Calculated properties

According to MACE-MPA-0 (machine-learned potential), GaAuO3 (space group Cmmm) has an enthalpy of formation of -1.05 eV per atom.

According to Stillinger-Weber (force field), Cd3ZnTe3S (space group Pmm2) has a volume per atom of 30.0 Å3/atom.

According to HSE06+D3(BJ), La4AsPI4 (space group C2/m) has an enthalpy of formation of -2.00 eV per atom.

According to BEEF-vdW, TiZrV2N4 (space group P3m1) (on the lattice of TiNbV2N4) has a DOS near E_F (about ±0.2 eV) of 0.554 states/eV per atom.

According to MS0, WTaMoRu (space group P4mm) has a DOS near E_F (about ±0.2 eV) of 0.586 states/eV per atom and a mean magnitude of the group velocity on the Fermi surface of 4.069 10⁵ m/s.

According to DFT (LDA), Zn2SSe (space group P-4m2) (+0.8% biaxial strain in the (001) plane) has an elastic strain energy of 0.727 meV atom⁻¹ and an average in-plane stress (tensile positive) of 0.744 GPa.

According to hybrid DFT (HSE06), Zr3Sn (space group Pm-3m) has a volume per atom of 22.2 Å3/atom. When Zr3Sn (Pm-3n) is measured, the volume is 22.31 Å³/atom (diffraction).

At the TPSS level, SrSn2Te3 (space group P-3m1) shows a calculated bandgap energy of 0.76 eV.

At the HSE12 level, BaMg4Ge2Si (space group P4/mmm) shows a volume per atom of 23.2 Å3/atom.

According to hybrid DFT (HSE06), cotunnite HfO2 (-1% uniaxial strain along [010]) has a calculated bandgap energy of 4.86 eV. In experiments on unstrained HfO2 (phase not stated), the band gap is 5.8 eV (approximate).

At the MACE-MPA-0 (machine-learned potential) level, Sc9Hf2Zr (space group Immm) shows a polycrystalline transverse sound velocity of 2.693 km/s and a Θ_D (elastic) of 309.8 K.

At the DFT-PBEsol level, CdAs2 (space group I4122) (at 1.5 GPa) shows a change in cell volume of -3.108 %.